Rb2Te5 (space group Cmcm) was studied in HSE, where its calculated smallest direct band-gap energy Eg,dir equals 0.66 eV and its calculated SOC-corrected band gap equals 0.59 eV.
wurtzite-derived Mg2SbN3 (space group Cmc21) was studied in HSE, where its calculated smallest direct band-gap energy Eg,dir equals 2.73 eV.
Cs2AgPdCl5 (space group P4/mmm) was studied in HSE, where its calculated smallest direct band-gap energy Eg,dir equals 2.73 eV, its mass density equals 3.86 g/cc and its decomposition energy (negative if stable) equals 9 meV atom⁻¹.
CdIBr (space group P3m1) was studied in HSE, where its calculated smallest direct band-gap energy Eg,dir equals 3.20 eV.
Within HSE, GaBr3Cl6 (space group R32) is found to have a calculated smallest direct band-gap energy Eg,dir of 2.80 eV.
CsAuSe3 (space group C2/c) was studied in HSE, where its calculated smallest direct band-gap energy Eg,dir equals 2.04 eV.
Li4SrAs2 (space group R-3m) was studied in HSE, where its calculated smallest direct band-gap energy Eg,dir equals 2.15 eV.
HeCa2Si (space group Fm-3m) was studied in HSE, where its calculated smallest direct band-gap energy Eg,dir equals 2.43 eV and its mass density equals 1.95 g/cc.
NaAsSe2 (space group Cc) was studied in HSE, where its calculated smallest direct band-gap energy Eg,dir equals 1.82 eV. Experiment gives NaAsSe2 (gamma, monoclinic Pc) a band gap of 1.87 eV (powder, 300 K, diffuse reflectance).
Ca3SnGe2Te6 (space group Pm) was studied in HSE, where its calculated smallest direct band-gap energy Eg,dir equals 1.11 eV.
Be3Pt2Se5 (space group I-4m2) was studied in HSE, where its calculated smallest direct band-gap energy Eg,dir equals 2.13 eV.
Within r²SCAN, LiIn2SbS2 (space group I-4m2) is found to have a calculated smallest direct band-gap energy Eg,dir of 0.34 eV.
Within r²SCAN, CsLiCdS2 (space group P3m1) is found to have a calculated smallest direct band-gap energy Eg,dir of 2.05 eV.
Pb2(I2)(CO3)2 (space group P21/c) was studied in HSE, where its calculated smallest direct band-gap energy Eg,dir equals 1.74 eV.
Sr4H4I3Cl (space group Pmm2) was studied in r2SCAN+rVV10, where its calculated smallest direct band-gap energy Eg,dir equals 3.84 eV.
Within HSE, HgZn3O4 (space group C2) is found to have a calculated smallest direct band-gap energy Eg,dir of 2.32 eV.
Within HSE06+D3, SbSCl (space group Pnma) is found to have a calculated smallest direct band-gap energy Eg,dir of 2.45 eV, a mass density of 4.38 g/cc and a decomposition energy (negative if stable) of -9 meV atom⁻¹.
Within HSE, InSnCl3 (space group Cmc21) is found to have a calculated smallest direct band-gap energy Eg,dir of 2.51 eV.
RaCa2F6 (space group Immm) was studied in HSE, where its calculated smallest direct band-gap energy Eg,dir equals 8.39 eV, its mass density equals 4.78 g/cc and its decomposition energy (negative if stable) equals 77 meV atom⁻¹.
CdInGaTe4 (space group I-4) was studied in HSE, where its calculated smallest direct band-gap energy Eg,dir equals 1.32 eV.
AgLuS2 (space group I41md) was studied in HSE, where its calculated smallest direct band-gap energy Eg,dir equals 3.21 eV.
Within HSE, alpha-CdCrO4 is found to have a calculated smallest direct band-gap energy Eg,dir of 3.54 eV.
Ca3AsN (space group Pnma) was studied in HSE, where its calculated smallest direct band-gap energy Eg,dir equals 1.70 eV.
Within HSE, CsAl(CO3)2 (space group R-3m) is found to have a calculated smallest direct band-gap energy Eg,dir of 5.30 eV, a mass density of 3.52 g/cc and a decomposition energy (negative if stable) of 22 meV atom⁻¹.